Simulation summary

Q: What does r2SCAN give for hexagonal lithium yttrium nickel silicide Li3Y3NiSi2 (P-62m)?
A: The formation energy is -0.43 eV/atom.

Task: estimate the DD-RSH-CAM with spin-orbit coupling result for MgZnP4 (P21/c).
Answer: theoretical bandgap energy 1.75 eV

Q: What does r2SCAN give for β-AlH3?
A: The theoretical min. direct gap is 4.04 eV.
Experimentally, AlH3 (R-3c) has an optical gap of 3.72 eV (powder, UV-vis diffuse reflectance absorption edge).

Q: What does r²SCAN+rVV10 give for orthorhombic rhodium telluride RhTe3 (Pnnm)?
A: The formation energy is -0.37 eV/atom.